Calculated properties

HSE06+D3 predicts that CdGaAsS (space group R3m, No. 160) has a theoretical minimum vertical gap between the valence and conduction bands of 1.60 eV, a theoretical band gap in the presence of spin-orbit coupling of 1.49 eV, a crystal density of 5.19 g/cm³ and an energy above the lowest-energy combination of other phases of 12 meV atom⁻¹. HSE06+D3 gives MoTe16Se7O56 (space group Cm, No. 8) a magnetic moment of 0.00 μ_B/atom. RPA, on RPBE's structures predicts that Pd4CuSb(131) surface (space group Cmmm, No. 65) has a hydrogen adsorption energy in the random phase approximation of -0.54 eV, a ΔE_ads of CO at the RPA level of -1.22 eV and an atomic hydrogen adsorption energy minus CO adsorption energy within the random-phase approximation (RPA) of 0.69 eV. r2SCAN predicts that CoPt2(116) surface (space group I4_1/amd, No. 141) has a work function of 5.21 eV. r2SCAN predicts that HfZrSb(001) surface (space group Pnma, No. 62) has a surface formation energy of 1.49 J/m^2. r2SCANh gives Sn15SiO32 (space group Fmmm, No. 69) a magnetic moment of 0.00 μ_B/atom. the study of doping limits (r2SCAN+rVV10, against HSE06's band edges) gives chalcopyrite MgSnAs2 a depth of the n-type pinning level below the bottom of the conduction band of -0.20 eV and a p-type doping limit relative to the valence band maximum of 0.36 eV. HSE06 gives cesium aluminate (space group Fd-3m, No. 227) a theoretical minimum vertical gap between the valence and conduction bands of 6.15 eV. r2SCAN predicts that the (023) surface of Zr13Zn2 (space group P-1) has a work function of 3.74 eV. G₀W₀@r2SCAN, before the exciton gives Mg3TeSe2 (space group Cc) a theoretical fundamental gap from G0W0 without electron–hole interaction of 4.13 eV. r2SCAN+rVV10 gives the (001) surface of Tl2ThTe3 (space group C2/m) a surface formation energy of 0.30 J/m^2. r2SCAN gives Heusler Ni2MnSn a largest local moment of 3.84 μ_B, a magnetization of 0.95 T, an abs(P(E_F)) of 22 % and a ferromagnetic stabilization energy relative to the lowest competing magnetic order of 83 meV per magnetic atom. Experiment gives it a saturation magnetisation of 0.754 T (full Heusler, approximate value). HSE06+D3 gives BiInO4 (space group Cmmm) a mean atomic volume of 12.9 A^3/atom. r2SCAN gives the (100) surface of Nb4FeP (space group P4/mcc) a work function of 4.12 eV. HSE06 gives Ho2MgO4 (space group Fd-3m) (remark: 4f moments left out) a magnetic moment of 0.00 μ_B/atom. PBEsol gives CeMgSn (space group Pnma, No. 62) a modulus of elasticity in shear of 27 GPa and a Young's modulus E of 70 GPa. HSE06 predicts that Ga2Te5 (space group I4/m) has a theoretical minimum vertical gap between the valence and conduction bands of 1.55 eV. Experiment gives Ga2Te5 (I4/m) a smallest direct gap of 1.36 eV (film, optical absorption corrected for scattering). r2SCAN+rVV10 predicts that Sc2BiTe (space group P63/mmc) (no spin) has a formation energy from the elements of -1.10 eV per atom. r2SCAN+rVV10 gives Sc6Os7Al16(210) surface (space group Fm-3m, No. 225) a surface formation energy of 2.21 J/m^2. band alignment (HSE06, as a correction to r2SCAN+rVV10) gives TmHI2(0001) surface (space group P6_3/mmc, No. 194) a band-edge margin for hydrogen production at pH 7 with the HSE06 hybrid functional of 1.53 eV, a VBM offset below the O₂/H₂O redox level at pH 7 (HSE06) of 0.89 eV and a minimum HSE06 band-edge margin of the lowest-energy surface for straddling the water redox potentials at neutral pH of 0.89 eV. r2SCAN gives LiZr15Nb3C15 (space group C2/m, No. 12) (spin-restricted) a crystal density of 6.56 g/cm³, an E_coh per atom of 7.23 eV per atom and a Fermi-level density of states of 0.353 per eV per atom. r2SCAN+rVV10 gives Ta3Nb2Re (space group Cmmm, No. 65) a formation energy from the elements of -0.18 eV per atom. r2SCAN gives Rb8Na16TaSb7Se32(100) surface (space group I-42m, No. 121) a surface formation energy of 0.26 J/m^2. r2SCAN gives Y2AlSe (space group Cmcm, No. 63) a mean atomic volume of 24.6 A^3/atom. r2SCAN+rVV10 gives brannerite-type zinc metavanadate(20-1) surface (space group C2/m, No. 12) a surface formation energy of 1.04 J/m^2. r2SCAN+rVV10 gives ZnBe4Te5 (space group I-4) a modulus of elasticity in shear of 38 GPa and a Young's modulus E of 95 GPa. r2SCAN gives Sc15GaTa16O64 (space group C2, No. 5) a mean atomic volume of 11.6 A^3/atom. r2SCAN gives ScMn2Al5 (space group I4/mmm) a formation energy from the elements of -0.39 eV per atom. r2SCAN gives Nd3Cu2Ga3 (space group Cmcm) (remark: 4f moments left out) a magnetic moment of 0.00 μ_B/atom. r2SCANh predicts that NiSiO3 (space group C2/c) has an E_g (r2SCANh) of 4.20 eV and a ΔE_g (smallest vertical gap minus band gap, r²SCANh) of 0.03 eV. RPBE predicts that TiNi2Cu (space group Pmmn, No. 59) (remark: −0.04 eV on another face) has a RPBE adsorption energy of O relative to that of OH of -0.39 eV. r2SCAN gives NdPd2Pt3 (space group P6/mmm, No. 191) a formation energy from the elements of -0.72 eV per atom.